At the DFT (PBEsol) level, Lu2MgO6Sn (R-3, #148) (remark: doubtful) shows a hole effective mass mh* harmonically averaged over directions of 3.456 mₑ.
At the r²SCAN0 level, V2SnPtS8 (P3m1) shows a theoretical energy gap of 0.98 eV.
At the r2SCAN meta-GGA level, Au2Ge2YZr (P3m1, #156) (remark: doubtful: it relaxed to a cell whose proportions differ from the given one's by over 8%) shows a density of states N(E) averaged over approximately EF ± 0.2 eV of 0.520 states/eV per atom.
At the HSE06 hybrid DFT level, Ga3In2P3Sb2 (R3m, #160) shows a volume per atom of 25.9 A^3/atom.
At the optB88-vdW level, CrP4 (Immm, #71) shows a magnetic moment per atom of 0.32 Bohr magnetons per atom.
According to MACE-MPA-0 (machine-learned potential), Au2Br4Cs3Rb3 (C2/m, #12) has a transverse acoustic velocity vT in polycrystalline form of 1.146 km s⁻¹ and an elastic Debye temperature θD of 106.5 K.
According to HSE12s, CY2 electride (R-3m, #166) has a density of states N(E) averaged over approximately EF ± 0.2 eV of 0.630 states/eV per atom and an average band velocity magnitude at EF of 2.319 10⁵ m/s.
According to r2SCAN meta-GGA, CdHgMgMnO4 (Cm, #8) (remark: not the ground state) has a magnetic moment per atom of 0.59 Bohr magnetons per atom.
Experiment gives MnP4 (P-1) a volume of 14.61 Å³/atom (diffraction). According to SevenNet-l3i5 (machine-learned potential), 2-MnP4 (P-1, #2) has a volume per atom of 14.5 A^3/atom.
According to TM, O4PtSe (I-4, #82) has a me* of 0.69 mₑ.
At the PBEsol+D3(BJ) level, ClCs2F3KRb (Pm, #6) shows an enthalpy of mixing ΔH_mix from the P2/m end members Cs2RbKF4 and Cs2RbKCl4 of 49.42 meV atom⁻¹.
According to r2SCAN meta-GGA, NaKAuAs (Ama2) has a formation energy from the elements of -0.58 eV per atom.
At the HSE06 hybrid DFT level, AgMoTaW (Pmmm, #47) shows a density of states N(E) averaged over approximately EF ± 0.2 eV of 0.545 states/eV per atom, an average band velocity magnitude at EF of 4.168 10⁵ m/s, a Hill-averaged shear modulus GH of 59.75 GPa, a Hill-averaged Young's modulus of 165.0 GPa, a ν_VRH of 0.381 and an isotropic aggregate VP of 4.656 km s⁻¹.
At the HSE06 hybrid DFT level, CNb2Pb (P63/mmc, #194) (at the lattice parameters of Nb2GaC) shows a lowest q = 0 optical phonon frequency ν_opt (minus sign if imaginary) of 67.48 1/cm.
At the r2SCAN meta-GGA level, Fe5Hf (F-43m, #216) (at 2.5 gigapascals) shows a volume per atom of 13.1 A^3/atom.
At the WC level, NaSnIrH6 (P3m1) shows a volume per atom of 10.7 A^3/atom.
According to rVV10, Te2V3 (I4/mmm, #139) has a lowest q = 0 optical phonon frequency ν_opt (minus sign if imaginary) of 46.09 1/cm.
According to r2SCAN meta-GGA, AgInMnZn (P4mm, #99) (under uniaxial strain of -2.25% in the [110] direction) (remark: doubtful) has a unit-cell parameter c of 7.221 Å, a shortest Ag nearest-neighbour distance of 2.719 Å and a longest Ag bond length in the first coordination shell of 3.198 Å.
According to HSE06 hybrid DFT, Au8HfW (Cmmm, #65) has a formation energy from the elements of 0.00 eV per atom.
According to r²SCAN+D3(BJ), F2O6P2Ti (P-3m1, #164) (-0.75% biaxial strain parallel to (0001)) has a lowest q = 0 optical phonon frequency ν_opt (minus sign if imaginary) of -83.26 1/cm.
According to WC, AgCuIn (I4mm, #107) (-1.5% biaxial strain parallel to (100)) has a volume per atom of 16.7 A^3/atom.
At the HISS level, ScZrN2 (P4/mmm) (-1% uniaxial strain along [110]) shows a lowest q = 0 optical phonon frequency ν_opt (minus sign if imaginary) of 255.0 1/cm.
At the HSEsol level, MoSe3 (Imma, #74) shows a volume per atom of 21.7 A^3/atom.
At the DFT (PBEsol) level, Au3Ir (Pm-3m, #221) (at the lattice parameters of IrPd3) shows an average band velocity magnitude at EF of 4.434 10⁵ m/s, an unscreened plasma energy averaged over polarisation directions of 5.929 eV and a direction-averaged resistivity scaling figure of merit (ρ0λ) of 8.320 10⁻¹⁶ Ω m².
According to DFT (PBEsol), chalcopyrite As2MgSi (I-42d, #122) (remark: doubtful) has a total (electronic + ionic) dielectric constant of 12.5.
At the vdW-DF3-opt2 level, ordered Cs0.5K0.5H (R3m, #160) shows a formation energy from the elements of -0.26 eV per atom.
At the optB88-vdW level, Al2CoPt (Pmc21, #26) shows a formation energy from the elements of -0.64 eV per atom.
According to MACE-MPA-0 (machine-learned potential), Ga2RhZn3 (Immm, #71) has a volume per atom of 16.5 A^3/atom.
At the PET-MAD-S 1.6 (machine-learned potential) level, ZrAuSn2 (P4/mmm) shows a formation energy from the elements of -0.34 eV per atom.
According to AM05, AlCHf2 MAX phase has a density of states N(E) averaged over approximately EF ± 0.2 eV of 0.279 states/eV per atom.
According to DFT (PBEsol), Al2GaP2Sb (Cm, #8) has a transverse acoustic velocity vT in polycrystalline form of 3.299 km s⁻¹ and an elastic Debye temperature θD of 385.0 K.
According to r²SCAN+D3(BJ)-ATM+SOC, C2RhY (Amm2, #38) (+2% strain along [010], no Poisson relaxation) has a density of states N(E) averaged over approximately EF ± 0.2 eV of 0.177 states/eV per atom, a total energy per atom referenced to zero strain of 5.821 meV atom⁻¹ and a uniaxial tensile stress (negative in compression) of 6.918 GPa.